Calculated properties

r²SCAN+rVV10 predicts that CsAg2PS4 in C2 has a calculated energy gap of 2.0 eV.
GGA-PBE gives CsCu2I3 in Cmcm a calculated energy gap of 1.8 eV.
HSE06 hybrid DFT gives Cr2V3Se6 in R3 a calculated energy gap of 1.2 eV.
GW (G₀W₀@HSE06) gives half-Heusler TiPdSn (start: HSE06) a calculated energy gap of 0.7 eV.
DD-RSH-CAM with spin-orbit coupling gives KCdAs in P6_3/mmc a calculated energy gap of 0.5 eV.
HSE06 hybrid DFT predicts that half-Heusler HfCoBi in F-43m has a calculated energy gap of 1.2 eV.
r²SCAN+rVV10 gives ZnTaO3F in Pc a calculated energy gap of 4.1 eV.
r2SCAN meta-GGA predicts that SrSi2O2N2 in Cmc2_1 has a calculated energy gap of 4.3 eV. As measured, SrSi2O2N2 (P1) has a band gap of 5.88 eV.
HSE06 hybrid DFT predicts that TlCuO in I4/mmm (spin-restricted) has a calculated energy gap of 1.3 eV.
GW (G₀W₀@r²SCAN) gives KNbF6 in Fm-3m a calculated energy gap of 10.8 eV.
r²SCANh predicts that Ca3BN3 in P4/mmm has a calculated energy gap of 1.4 eV.
HSE06 hybrid DFT gives K5ZnAs2Br in P3m1 a calculated energy gap of 1.4 eV.
r2SCAN meta-GGA predicts that BaMnAs2 in Cmcm has a calculated energy gap of 0.0 eV.
r2SCAN meta-GGA gives VBeB4 in Pmma a calculated energy gap of 0.0 eV.
PBE0 gives NaLuHgF6 in P3 a calculated energy gap of 6.1 eV.
G0W0 with spin-orbit coupling predicts that HgZnF4 in I41/a has a calculated energy gap of 4.9 eV.
r²SCAN+rVV10 gives calcium antimonide in P-3m1 a calculated energy gap of 1.0 eV.
r2SCAN meta-GGA predicts that Sr3MnS5 in P63/m has a calculated energy gap of 1.1 eV.
GW (G₀W₀@r²SCAN) predicts that Tl3TaS4 in I-43m (start: r²SCAN) has a calculated energy gap of 3.6 eV. Experiment gives it a band gap of 2.7 eV (optical absorption edge).
HSE06 hybrid DFT predicts that Lu4O5F2 in R-3m has a calculated energy gap of 6.1 eV.
HSE06+D3 gives bismuth zinc titanate in P4mm a calculated energy gap of 3.0 eV.
r²SCAN+rVV10 gives SbICl2 in P2_1/m a calculated energy gap of 2.9 eV.
HSE06 hybrid DFT gives PbAuCl2F in Cmme a calculated energy gap of 2.8 eV.
r²SCAN+rVV10 gives chromium thiophosphate in C2/m a calculated energy gap of 1.3 eV. Measurements on CrPS4 (C2/m) find an optical gap of 1.4 eV (optical absorption edge).